Simulation summary

## Hg5O3BrF (P-1, triclinic)
r²SCAN+rVV10 results
density: 9.96 g/cm³
cohesive energy: 2.08 eV/atom

## BaNdCr2O6 (Fm-3m, cubic)
PBE results
remark: 4f levels left out
calculated band gap: 0.00 eV

## Li4CoTeO6 (C2)
spin-polarised G0W0@HSE06 results
margin from the conduction edge up to the lowest empty d level by G0W0 from HSE06: 0.77 eV

## SrFe2O4 (I-4, tetragonal)
r²SCAN+U results
volume: 15.9 Å³ per atom
experimental value: SrFe2O4 (P21/c): volume 14.32 Å³/atom (diffraction)

## Cs2Mn4F13 (P1, triclinic)
PBE results
magnetic moment: 0.89 μB per atom

## double perovskite La2FeIrO6
r²SCAN+U results
volume: 12.5 Å³ per atom

## SrAcVTcO6 (P-1, triclinic)
r2SCAN results
formation energy: -2.87 eV per atom

## K4CdP2 (R-3m)
r2SCAN results
calculated band gap: 1.17 eV